First-principles data

According to rev-vdW-DF2, HfSTe (P-6m2) has a heat of formation of -1.0 eV per atom.

According to HSE06+D3, C7H7ClO4 (P-1) ((010)-plane biaxial strain: +4.5%) has an average volume per atom of 11 A^3/atom. In the lab, unstrained C7H7ClO4 (P-1) shows a volume of 10.36 Å³/atom (120 K, diffraction).